Simulation summary

Ru2GeSi (P21) (-0.75% uniaxial strain along [010]) was studied in HSE06@PBE (remark: doubtful: the k-points may have missed a band edge, or a crossing of bands), where its computed band gap equals 0.27 eV. Experiment gives unstrained RuSi0.5Ge0.5 (alloy, P213) a band gap of 0.2 eV (electrical transport).